Task: estimate the r2SCAN+D3(BJ) result for monoclinic ScSeF (C2/m).
Answer: theoretical energy band gap 1.99 eV

Task: estimate the DFT (LDA) result for tetragonal IrPtNi<sub>4</sub>Al<sub>6</sub> (I4mm) (remark: doubtful: it includes the strain energy of another functional's geometry).
Answer: heat of formation -0.78 eV atom⁻¹

Task: estimate the HISS+SOC result for cubic C<sub>4</sub>H<sub>6</sub>AuF<sub>6</sub>N<sub>2</sub>P (Pa-3) ([110] axis strained by +2%, remaining dimensions unchanged) (remark: doubtful: the cells may differ in a second way, such as a distortion that only some of them made, so their differences needn't come from the stated change).
Answer: theoretical minimum direct band gap 6.097 eV

Q: What does DFT-PBEsol give for tetragonal RuNi<sub>4</sub>Al<sub>5</sub> (P4/mmm) (uniaxial [001] strain of -0.75%)?
A: The DOS near E<sub>F</sub> (about ±0.2 eV) is 0.473 states/eV per atom, the energy relative to the unstrained structure is 0.377 meV/atom and the uniaxial stress (+ tensile, − compressive) is -1.171 GPa.

Task: estimate the WC result for rhombohedral Co<sub>2</sub>BiSbO<sub>6</sub> (R-3).
Answer: magnetic moment 0.60 μB/atom

Q: What does revTPSS give for monoclinic RbUO<sub>3</sub>Cl (P2<sub>1</sub>/m) (remark: doubtful: it includes the strain energy of another functional's geometry)?
A: The heat of formation is -2.64 eV atom⁻¹.

Q: What does vdW-DF3-opt1 give for SrZnBiF (P4/nmm) (remark: doubtful: it includes the strain energy of another functional's geometry)?
A: The heat of formation is -1.76 eV atom⁻¹.

Q: What does optB88-vdW give for hexagonal Sc<sub>2</sub>PSb (P6<sub>3</sub>/mmc) (in the unit cell of Sc<sub>2</sub>PBi)?
A: The DOS near E<sub>F</sub> (about ±0.2 eV) is 0.489 states/eV per atom.

Task: estimate the DFT-HSE06 result for rhombohedral YNiAl<sub>4</sub>Sn<sub>2</sub> (R-3m) (in the unit cell of YNiAl<sub>4</sub>Ge<sub>2</sub>).
Answer: theoretical energy band gap 0.00 eV

Task: estimate the DFT-PBEsol result for tetragonal Sr<sub>2</sub>HfSnS<sub>6</sub> (P4mm).
Answer: V/N 25.8 Å³ per atom

Task: estimate the DFT-r2SCAN result for ZnWO4 (P2/c) (+2% biaxial strain in the (010) plane, other dimensions held) (remark: doubtful).
Answer: directionally averaged hole effective mass (harmonic mean) 1.657 m₀

Q: What does DFT-r2SCAN give for the manganese cobalt ruthenium germanide Mn3CoRuGe3 (P6322, hexagonal)?
A: The magnetic moment is 1.36 μB/atom.

Task: estimate the PBEsol+DMFT result for tetragonal SrMnBi<sub>2</sub> (I-4m2).
Answer: largest screened d-shell local moment in the paramagnetic phase 4.655 μB and largest instantaneous d-shell magnetic moment 4.696 μB

Q: What does SCAN give for orthorhombic AgHgSI (Pmma) (+1.6% biaxial strain parallel to (001))?
A: The electron effective mass is 0.27 m₀.

Task: estimate the DFT (LDA) result for TiV2Mn (Fm-3m).
Answer: elastic stiffness constant C<sub>44</sub> 30.18 GPa, Hill-averaged Poisson ratio 0.393, isotropic aggregate V<sub>P</sub> 6.355 km/s, isotropic aggregate V<sub>S</sub> 2.669 km/s and Θ<sub>D</sub> (elastic) 388.9 K

Task: estimate the DFT-HSE06 result for 2H-silver aluminate (+4.5% shear deformation between [0001] and [11-20]) (remark: doubtful: two programs disagree under PBEsol).
Answer: directionally averaged hole effective mass (harmonic mean) 5.439 m₀

Task: estimate the TASK result for orthorhombic Au<sub>2</sub>HgSiS<sub>2</sub>Se<sub>2</sub> (Fmm2).
Answer: electron effective mass 0.09 m₀

Q: What does DFT-PBEsol give for tetragonal InCu<sub>2</sub>Sb (P4/mmm) (remark: doubtful: the cell is unstable against strain in DFT)?
A: The elastic stiffness constant C<sub>11</sub> is 87.91 GPa, the elastic stiffness constant C<sub>12</sub> is 105.9 GPa, the elastic stiffness constant C<sub>13</sub> is 48.06 GPa, the elastic stiffness constant C<sub>33</sub> is 149.0 GPa and the elastic stiffness constant C<sub>44</sub> is -6.21 GPa.

Q: What does r2SCAN+D3(BJ) give for monoclinic C<sub>31</sub>H<sub>19</sub>N<sub>3</sub> (Cc) (P = 4.5 GPa) (remark: doubtful: the cell isn't fully relaxed)?
A: The electron effective mass is 3.68 m₀.

Task: estimate the GAM result for orthorhombic Ti<sub>4</sub>N (Cmce) (remark: doubtful: it includes the strain energy of another functional's geometry).
Answer: heat of formation -0.50 eV atom⁻¹

Task: estimate the DFT-PBEsol result for Mg2CdZnO4 (Pm) (+1.6% uniaxial strain along [100]).
Answer: a-axis lattice constant 5.405 angstrom, lattice parameter b 3.313 angstrom, c lattice constant 5.781 angstrom, mass density 4.658 g cm⁻³, mean distance to the closest neighbouring atom 1.993 angstrom and shortest Mg–X distance (X in the first shell) 1.933 angstrom

Task: estimate the PET-OMat-S (machine-learned potential) result for orthorhombic MnFe<sub>14</sub>Si (Cmmm) (uniaxial [100] strain of +0.75%).
Answer: V/N 11.3 Å³ per atom

Task: estimate the DFT-PBEsol result for trigonal SnSiO<sub>4</sub> (P312) (P312 configuration, 88% heteroatomic pairs).
Answer: electron effective mass 0.66 m₀

Task: estimate the EAM (force field) result for monoclinic NiPdTi<sub>2</sub> (Pm) (remark: doubtful).
Answer: V/N 15.6 Å³ per atom

Q: What does MACE-MPA-0 (machine-learned potential) give for Co2Sn3 (P-4c2) (remark: without LO-TO splitting)?
A: The ω<sub>max</sub>(Γ) is 229 cm^-1.

In the lab, TaCo2 (Fd-3m) shows a volume of 12.59 Å³/atom (diffraction).
Q: What does DFT-PBEsol give for TaCo2 (I41/amd)?
A: The V/N is 12.3 Å³ per atom.

Task: estimate the DFT-HSE06 result for orthorhombic CrRu<sub>2</sub>MgZn (Pmmn).
Answer: theoretical energy band gap 0.00 eV

Q: What does DFT-r2SCAN give for orthorhombic CsRb<sub>3</sub>Mn<sub>2</sub>Sb<sub>4</sub> (Amm2)?
A: The magnetic moment is 0.80 μB/atom.

Task: estimate the TPSS result for Rb3AgH4 (Imm2).
Answer: electron effective mass 0.83 m₀

Q: What does DFT-r2SCAN give for rhombohedral YZr<sub>2</sub>Rh<sub>4</sub>Zn (R-3m) (in the unit cell of ScZr<sub>2</sub>Rh<sub>4</sub>Zn)?
A: The DOS near E<sub>F</sub> (about ±0.2 eV) is 0.623 states/eV per atom.

Task: estimate the DFT-r2SCAN result for tetragonal Ca<sub>2</sub>LiGa<sub>3</sub>Al<sub>4</sub> (P-4m2) (in the unit cell of Ca<sub>2</sub>CuGa<sub>3</sub>Al<sub>4</sub>).
Answer: DOS near E<sub>F</sub> (about ±0.2 eV) 0.215 states/eV per atom, Hill-averaged shear modulus G<sub>H</sub> 46.04 GPa, E<sub>Hill</sub> 112.7 GPa, elastic stiffness constant C<sub>11</sub> 118.7 GPa, elastic stiffness constant C<sub>12</sub> 41.70 GPa and elastic stiffness constant C<sub>13</sub> 36.66 GPa

Task: estimate the DFT (LDA) result for trigonal CsMnNiCl<sub>6</sub> (P312).
Answer: magnetic moment 0.67 μB/atom